Within r²SCAN+rVV10, HfBeB4 (space group No. 65) is found to have a bulk modulus of 229 GPa.
Within r²SCAN+rVV10, Ca3Al2O6 (space group R3) is found to have a net magnetic moment μ of 0.00 μ_B/atom.
WNiSi(112) surface (space group No. 62) was studied in the study of adsorption in HSE06+D4 (starting from r²SCAN's structures), where its adsorption energy of oxygen from HSE06 with the D4 dispersion correction equals -1.544 eV.
YWN2 (space group No. 2) was studied in r2SCAN, where its crystallographic density Dx equals 10.53 g/cm^3 and its cohesive energy per atom equals 6.49 eV per atom.
Within r²SCAN+U, La2FeGaO6(201) surface (space group No. 14) (remark: perhaps lowered by a distortion) is found to have a γ_surf of 1.30 J m⁻².
Experimentally, Rb2HgO2 (I4/mmm) has a volume of 24.20 Å³/atom (diffraction). Rb2HgO2 (space group I4/mmm) was studied in r²SCAN+rVV10, where its mean atomic volume equals 23.6 Å³/atom.
Sm2Ta3O8S2 (space group Pnnm) was studied in r2SCAN, where its bulk modulus equals 158 GPa.
Within r2SCAN, Co2Ni6Cu3 (space group No. 166) (remark: the magnetic order is undecided) is found to have a maximum atomic magnetic moment μ_max of 2.00 μ_B, a magnetization of 0.71 T, an absolute DOS spin polarization at EF of 58 % and an energetic preference for ferromagnetism over the lowest-lying alternative ordering of 0.0 meV per magnetic atom.